DFT results

## ScSn2NbO6 [Amm2]
CAM-B3LYP results
calculated band gap: 6.28 eV

## rhombohedral BiAlO3, +2.4% (11-20) biaxial strain
optB88-vdW results
volume: 11.9 Å³/atom

## GaAl3P4 [P3m1], on the lattice of GaAl3As4
DD-PBE0 results
calculated smallest direct gap: 2.179 eV

## Cd3TeS2 [C2]
DFT-PBEsol results
calculated smallest direct gap: 0.554 eV

## CsInS2 [I-4m2]
DFT-HSE06 results
remark: without LO-TO splitting
highest zone-center phonon frequency: 288 cm-1

## Rb2InScS4 [P2/m, monoclinic]
DFT-r2SCAN results
volume: 25.0 Å³/atom

## PtSn2Se6 [R-3]
vdW-DF-cx results
remark: doubtful: the gap is so narrow that the bands may be inverted
mean electron effective mass: 0.48 m_e

## ordered SnSe0.5Te0.5 [R-3m, rhombohedral]
PET-OMAD-S (machine-learned potential) results
volume: 28.5 Å³/atom

## TiNbSb [I4mm, tetragonal]
AM05 results
resistivity times mean free path, ρλ (in the basal plane): 16.89 10⁻¹⁶ Ω m²
resistivity times mean free path, ρλ (along c): 12.44 10⁻¹⁶ Ω m²

## Sc2GaP [Cmcm], +0.5% biaxial strain in the (001) plane
MACE-MPA-0 (machine-learned potential) results
lowest optical phonon at the zone centre (negative if imaginary): 80.22 cm⁻¹

## ordered Cd0.25Zn0.5Hg0.25Se0.25Te0.75 [Cm, monoclinic], +1% (001) biaxial strain
Stillinger-Weber (force field) results
volume: 29.7 Å³/atom

## greenockite (CdS), +1.5% (11-20) biaxial strain
DFT-r2SCAN results
volume: 25.8 Å³/atom
experimental value: unstrained CdS (P63mc): volume 25.12 Å³/atom (diffraction)

## CaAuCuSi2 [F222, orthorhombic]
DFT-r2SCAN results
lattice constant a: 5.877 Å
lattice constant b: 5.884 Å
lattice constant c: 10.09 Å
density: 6.789 g/cm³
mean distance to the nearest neighbour: 2.557 Å
mean distance from Au to its 4 nearest neighbours: 2.484 Å

## Ni2Ga2Al [P-3m1, trigonal]
DFT-PBEsol results
lowest optical phonon at the zone centre (negative if imaginary): 149.2 cm⁻¹

## VNi2Ag [P4/mmm]
DFT-r2SCAN results
density of states within about 0.2 eV of the Fermi level: 0.918 states/eV per atom
mean Fermi velocity: 2.960 10⁵ m/s

## CaZrHf2O7 [C2]
DFT (LDA) results
remark: doubtful: it includes the strain energy of another functional's geometry
formation energy: -3.63 eV/atom